Calculated properties

ScBi3As4 in Pc was studied in r2SCAN+rVV10, where its volume per atom equals 26 Å3/atom.

Within r2SCAN meta-GGA, Be4 P4 Si1 in P6₃mc is found to have a volume per atom of 15 Å3/atom.

Within r2SCAN+rVV10, Sb2 Se5 W1 in P1 is found to have a volume per atom of 27 Å3/atom.

Au4 Mo1 Te4 in P2₁ was studied in r2SCAN+rVV10, where its volume per atom equals 27 Å3/atom.

Al4 Fe5 in I4/mmm was studied in r2SCAN meta-GGA, where its volume per atom equals 13 Å3/atom.

Measurements on YCuS2 (Pnma) find a volume of 21.06 Å³/atom (diffraction). Within r2SCAN meta-GGA, YCuS2 in Pnma is found to have a volume per atom of 21 Å3/atom.

Within r2SCAN meta-GGA, H1 N3 Sr2 in I4₁md is found to have a volume per atom of 15 Å3/atom.

Within r2SCAN+U, Co2 Ge1 O6 Sr1 in Pnma is found to have a volume per atom of 10 Å3/atom.

Within r2SCAN+U, Cu2 F8 Ni1 in Pbcn is found to have a volume per atom of 11 Å3/atom.

As1 Ca2 Cu1 Ge1 Sn1 in R3m was studied in r2SCAN meta-GGA, where its volume per atom equals 23 Å3/atom.

Within r2SCAN+U, Fe8 O24 V7 in R3 is found to have a volume per atom of 10 Å3/atom.

P1 Te1 Th2 in R3̄m was studied in r2SCAN+rVV10, where its volume per atom equals 28 Å3/atom.

Co1 Pd5 in P4/mmm was studied in r2SCAN meta-GGA, where its volume per atom equals 14 Å3/atom.

Within r2SCAN+rVV10, SnOS in P-1 is found to have a volume per atom of 18 Å3/atom.

Within r2SCAN meta-GGA, In2 Na3 in I2₁3 is found to have a volume per atom of 33 Å3/atom.

Within optB86b-vdW, F6 I3 Sb1 in C2 is found to have a volume per atom of 25 Å3/atom.